α-Fe₂O₃ (space group R-3c) | DFT-r2SCAN | volume 10.0 Å³/atom; vs experimental value: volume 10.09 Å³/atom (diffraction)
tetragonal Sr₈HfTi₇O₂₄ (space group I4mm) | r2SCAN+U | volume 12.2 Å³/atom
orthorhombic AuGa (space group Pnma) | DFT-PBEsol | volume 17.4 Å³/atom; vs experimental value: volume 17.14 Å³/atom (diffraction)
ZnAlPS (space group R3m) | r2SCANh | volume 20.0 Å³/atom
melilite-type Ba₂ZnGe₂O₇ | DFT-r2SCAN | volume 16.2 Å³/atom
UHfTa2C4 (space group R3m) | DFT-r2SCAN | volume 12.3 Å³/atom
triclinic FeIn₁₇Mo₃O₃₆ (space group P1) | DFT-r2SCAN | volume 12.2 Å³/atom
monoclinic Cr₂TiSe₄ (space group C2/m) | DFT-r2SCAN | volume 20.3 Å³/atom